Simulation summary

At the PBEsol level, rutile WO₂ (-1.2% biaxial strain in the (001) plane) shows a strain component in the direction normal to (001) of 0.834 %.
According to PET-OMat-S (machine-learned potential), the thallium gallium telluride TlGaTe₂ (R-3m) has a cell volume per atom of 30.4 Å^3/atom. Experimentally, TlGaTe2 (I4/mcm) has a volume of 30.48 Å³/atom (diffraction).
According to PBEsol, ordered Si₀.₅Ge₀.₅ (Imm2) (-2.25% biaxial strain in the (100) plane) has a strain energy per atom of 12.98 meV atom⁻¹ and an average in-plane stress (tensile positive) of -4.335 GPa.
At the PBE level, Hf2Pt3Se10 (P-3m1) shows an electronic DOS in a window of about ±0.4 eV centered on the Fermi energy of 0.167 states/eV per atom.
At the PBE+D3(BJ) level, HgGeO₃ (R32) (-1% biaxial strain in the (0001) plane) (remark: doubtful) shows an electronic DOS in a window of about ±0.2 eV centered on the Fermi energy of 0.033 states/eV per atom.
At the SevenNet-0 (machine-learned potential) level, the niobium oxide Nb₂O₅ (Pmm2) (+1% biaxial strain in the (010) plane) shows a strain energy per atom of 3.611 meV atom⁻¹ and an average in-plane stress (tensile positive) of 4.409 GPa.
At the rVV10 level, ordered Sn₀.₂Ge₀.₈Se₀.₂Te₀.₈ (R3m) (-1.2% biaxial strain in the (0001) plane) shows a theoretical E_g^dir of 0.720 eV.
At the LDA level, the rubidium lithium osmium oxide Rb₂LiOs₂O₆ (R-3) shows a magnetic moment of 0.09 μB/atom.
At the PBEsol level, ilmenite-type CoMnO₃ (-3% uniaxial strain along [0001]) shows a cell volume per atom of 9.0 Å^3/atom.
According to PBEsol, the copper cadmium tin oxide Cu₂CdSnO₄ (C2/m) (-2.4% biaxial strain in the (100) plane) has a strain energy per atom of 9.413 meV atom⁻¹ and an average in-plane stress (tensile positive) of -4.432 GPa.
According to PBEsol, the lead tin selenide PbSn₄Se₅ (I4/mmm) (+0.8% biaxial strain in the (001) plane) has a strain component in the direction normal to (001) of -0.129 %.
At the optB88-vdW level, the calcium tin zinc selenide CaSn₂ZnSe₄ (P4mm) (at 2 GPa) shows an electronic DOS in a window of about ±0.2 eV centered on the Fermi energy of 0.236 states/eV per atom.
According to CHGNet 0.3.0 (machine-learned potential), ZrCu intermetallic (Pm-3m) (+0.75% biaxial strain in the (001) plane) has a strain energy per atom of 0.401 meV atom⁻¹ and an average in-plane stress (tensile positive) of 0.494 GPa.
At the LDA level, the gallium aluminum nitride Ga₂AlN₃ (C2/c) (remark: doubtful: it includes the strain energy of another functional's geometry) shows a formation energy of -0.94 eV/atom.
According to PBEsol, ordered Ge₀.₇₅Si₀.₂₅O₂ (R-3) (+2.4% biaxial strain in the (0001) plane, other dimensions held) has a directional harmonic mean hole mass ⟨1/m_h*⟩⁻¹ of 0.532 mₑ, a strain energy per atom of 19.11 meV atom⁻¹ and an average in-plane stress (tensile positive) of 14.62 GPa.
According to r2SCAN, ordered W₀.₅Mo₁.₅Ta₀.₅Nb₀.₅ (Cmm2) has a formation energy of -0.07 eV/atom.
At the r2SCAN level, Pb2SSe (P4/mmm) (at 4 GPa) shows an a of 4.210 Å, a c-axis lattice parameter of 5.951 Å, a D_calc of 8.271 g/cm3, a mean nearest-neighbour distance of 2.975 Å, a shortest Se–neighbor distance in the first coordination shell of 2.975 Å and a longest Se bond length in the first coordination shell of 2.977 Å.
At the PBE level, wurtzite GaAs (P6₃mc) (+1.2% biaxial strain in the (0001) plane) (remark: without LO-TO splitting) shows an ω_max(Γ) of 247 1/cm. Experimentally, GaAs (P63mc) has a highest zone-centre phonon of 267 cm⁻¹ (nanostructure, Raman scattering at room temperature).
At the GFN1-xTB (tight binding) level, GeSi₂N₄ (P2₁/m) shows a directional harmonic mean hole mass ⟨1/m_h*⟩⁻¹ of 2.097 mₑ.
According to PBE, Sn₃CSi (R3m) has a cell volume per atom of 24.0 Å^3/atom.
According to MACE-MPA-0 (machine-learned potential), ordered Cd₀.₅Zn₀.₅SnO₃ (R3) (+1.5% shear strain between [11-20] and [0001]) has a strain energy per atom of 0.158 meV atom⁻¹ and a shear stress component of 0.265 GPa.
At the PBE level, ScGe₂InTe₅ (P3m1) (+1% biaxial strain in the (0001) plane, other dimensions held) shows a total density of states (TDOS) at E_F of 0.098 states/eV per atom.
According to HSE06@PBE, wurtzite BeTe (P63mc) (+1.5% uniaxial strain along [11-20], other dimensions held) has a theoretical E_g^dir of 3.411 eV. Experiment gives unstrained BeTe (zinc blende, F-43m) a smallest direct gap of 4.1 eV (300 K, optical reflection).
At the r2SCAN level, In3GaP2As2 (Cm) (-1% uniaxial strain along [010]) shows a cell volume per atom of 25.5 Å^3/atom.